{"compound": "2H-InCuO₂", "system": "applied [11-20]–[0001] shear of +3.6%", "method": "DFT (PBE)", "remark": "without LO-TO splitting", "highest phonon wavenumber at q = 0 (without LO–TO splitting) [cm-1]": 675, "measured": "unstrained InCuO2 (3-layer polytype, R-3m): highest zone-centre phonon 678 cm⁻¹ (powder, Raman)"}
{"compound": "3C-SiC", "space_group": "F-43m", "system": "-1% biaxial strain in the (111) plane", "method": "Tersoff (force field)", "remark": "without LO-TO splitting", "highest phonon wavenumber at q = 0 (without LO–TO splitting) [cm-1]": 1018, "measured": "unstrained SiC (3C (zinc blende), F-43m): highest zone-centre phonon 797.5 cm⁻¹ (292 K, FTIR reflectance)"}